Computed values

According to DFT (PBE), neodymium orthoferrite (NdFeO3) (remark: 4f levels left out) has a calculated band gap of 0.63 eV. When NdFeO3 (Pnma) is measured, the optical gap is 2.06 eV (orthorhombic). According to vdW-DF3-opt2, B10 Ba2 O17 (P-1) has a calculated band gap of 5.77 eV. According to vdW-DF2, B1 CaSe has a calculated band gap of 2.21 eV. When CaSe (Fm-3m) is measured, the band gap is 3.85 eV (NaCl type, single crystal, 2 K, indirect, X conduction band to Γ valence band). According to DD-r²SCANH with spin-orbit coupling, yellow-phase CsSnI3 (Pnma) (on the r2SCAN+rVV10 structure) has a calculated band gap of 3.13 eV. At the MS2 level, h-LuMnO3 (P63cm) shows a calculated band gap of 1.10 eV. Measurements on it find a band gap of 1.1 eV (single crystal, onset of optical conductivity). At the QSGW level, hexagonal perovskite Ba5Nb4O15 (on the r2SCAN structure) shows a calculated band gap of 5.44 eV. In experiments on it, the band gap is 3.59 eV (powder, UV-vis diffuse reflectance). According to r2SCAN meta-GGA, Mo4 O15 Y2 (P21/c) has a calculated band gap of 3.75 eV. As measured, it has a band gap of 3.5 eV (monoclinic, powder, UV-vis diffuse reflectance). According to DD-RSH-CAM with spin-orbit coupling, tetragonal YPO4 (on the r2SCAN structure) has a calculated band gap of 10.04 eV. When YPO4 (I41/amd) is measured, the band gap is 8.1 eV. At the QSGW with the vertex level, cubic Rb2SnBr6 (on the r2SCAN+rVV10 structure) shows a calculated band gap of 3.75 eV. According to r2SCAN meta-GGA, half-Heusler YPtSb has a calculated band gap of 0.46 eV. As measured, it has a band gap of 0.16 eV (high-temperature resistivity). At the r²SCAN0 level, KYbSiS4 (P21) (on the r2SCAN structure) shows a calculated band gap of 3.67 eV. Experimentally, KYbSiS4 (monoclinic) has a band gap of 2.34 eV (single crystal). At the r²SCANh level, orthorhombic LaFeO3 shows a calculated band gap of 3.11 eV.